Ga3In2As4Sb [Cm] by DFT (r2SCAN) → theoretical band gap 0.31 eV
Al3AsSb2 [Imm2] by CAM-B3LYP → theoretical band gap 4.41 eV
TiFe2Co2Au [Imm2, orthorhombic], biaxially strained by +2% in the (001) plane, cell otherwise fixed by DFT (LDA) (remark: doubtful) → theoretical band gap 0.00 eV
Cs2ZnCl2Br2 [I4/mmm, tetragonal], same cell size and shape as Cs2CdCl2Br2 by hybrid DFT (HSE06) → theoretical band gap 4.22 eV
ZrIrCoAl [F-43m, cubic], biaxially strained by +2.4% in the (001) plane, cell otherwise fixed by PBEsol+DMFT → theoretical band gap 0.00 eV
Al2Te3 [Imm2, orthorhombic] by DFT (LDA) → theoretical band gap 0.70 eV [observed: Al2Te3 (phase not stated): band gap 2.5 eV]
SnGe8Pb3 [Pmm2, orthorhombic], under an applied pressure of 0.5 GPa by DFT (PBEsol) → theoretical band gap 0.00 eV
W2Ru3Ag3 [Amm2] by SCAN+rVV10 → theoretical band gap 0.00 eV
rhombohedral GeTe by DFT (r2SCAN) → theoretical band gap 0.58 eV [observed: optical gap 0.5 eV]
ordered HgSe0.25Te0.75 [Pm, monoclinic], same cell size and shape as Cd4SeTe3 by hybrid DFT (HSE06) → theoretical band gap 0.00 eV
orthorhombic CuGeO3 [Pmma] by TPSSh (remark: not the ground state) → theoretical band gap 1.91 eV [observed: band gap 3.5 eV (orthorhombic chain germanate, optical absorption)]
ZrTiHf2O8 [Immm, orthorhombic] by B1WC → theoretical band gap 4.01 eV
CaPdGa2Pb [I4mm, tetragonal] by HSE03 → theoretical band gap 0.00 eV
MgLi2SiTe4 [I-42m, tetragonal], uniaxial [100] strain of +1% by r2SCAN0 → theoretical band gap 3.10 eV
ScCu2AlO4 [P-3m1, trigonal] by rev-vdW-DF2 → theoretical band gap 1.89 eV
Ag2ZnSnS4 [I-42m, tetragonal] by hybrid DFT (HSE06) → theoretical band gap 1.40 eV